{"compound": "A15 GaMo3", "method": "PET-OMat (a learned potential that was trained on PBE), at its own relaxed structure and not DFT's", "cell volume per atom [A^3/atom]": 15.2, "measured": "volume 15.06 Å³/atom (40 K, diffraction)"}
{"compound": "Hg3AsS4Cl", "space_group": "P6_3mc", "method": "PBE+D3", "lattice parameter a [Å]": 7.518, "cell length c [Å]": 8.844, "measured": "a = 7.45, c = 9.022 Å (single crystal, 293 K, single-crystal X-ray diffraction)"}
{"compound": "cementite (Fe3C)", "method": "AM05", "lattice parameter a [Å]": 4.928, "lattice constant b [Å]": 6.668, "cell length c [Å]": 4.357, "measured": "a = 5.092, b = 6.751, c = 4.514 Å (polycrystal, X-ray diffraction, on the paper's own axes)"}
{"compound": "V2GeC", "space_group": "P63/mmc", "method": "DFT-HSE06", "remark": "without LO-TO splitting", "highest phonon wavenumber at q = 0 (without LO–TO splitting) [cm^-1]": 674}
{"compound": "Cd3Cs2Te4", "space_group": "Ibam", "method": "MS2", "lattice parameter a [Å]": 6.714, "lattice constant b [Å]": 13.209, "cell length c [Å]": 15.636, "measured": "a = 6.667, b = 13.01, c = 15.39 Å (diffraction, on the paper's own axes)"}
{"compound": "1T-ZrS2", "method": "PBE+D3", "lattice parameter a [Å]": 3.635, "cell length c [Å]": 5.720, "measured": "a = 3.661, c = 5.815 Å"}
{"compound": "MnSiO3 clinopyroxene", "method": "RPBE", "calculated minimum vertical gap between the valence and conduction bands [eV]": 2.61}
{"compound": "Bi4Ge3O12", "space_group": "I-43d", "method": "revPBE", "lattice parameter a [Å]": 10.853, "measured": "a = 10.52 Å"}
{"compound": "α-NiS", "method": "r²SCAN+D3", "remark": "D3 may have made this false", "local spin moment on Ni [Bohr magnetons]": 1.19, "measured": "ordered moment 1.7 μB (nickel arsenide structure, for Ni, low-temperature antiferromagnetic phase)"}
{"compound": "Ca2N", "space_group": "R-3m", "method": "optB88-vdW", "lattice parameter a [Å]": 3.575, "cell length c [Å]": 18.961, "measured": "a = 3.627, c = 18.972 Å (298 K, diffraction)"}
{"compound": "Li2B4O7", "space_group": "I4_1cd", "system": "on the r2SCAN+D4 structure", "method": "DFT-r2SCAN", "optical dielectric constant": 2.54}
{"compound": "Cr2SiO4", "space_group": "Fddd", "method": "BEEF-vdW", "local spin moment on Cr [Bohr magnetons]": 2.86}
{"compound": "FeLa4Sb2S10", "space_group": "Pbcm", "method": "DFT-PBEsol", "ΔHf [eV per atom]": -1.46}
{"compound": "MoAg2I4O14", "space_group": "C2/c", "method": "r²SCAN0", "cell volume per atom [A^3/atom]": 14.7, "measured": "volume 14.80 Å³/atom (293 K, diffraction)"}
{"compound": "β-FeSO4", "method": "DFT-r2SCAN", "ΔHf [eV per atom]": -1.47, "measured": "FeSO4 (phase not stated): formation enthalpy -928.4 kJ/mol, or -1.604 eV/atom (298 K)"}
{"compound": "VAg2I3O11", "space_group": "Pbca", "system": "on the r2SCAN+rVV10 structure", "method": "B3LYP", "calculated band gap [eV]": 2.36}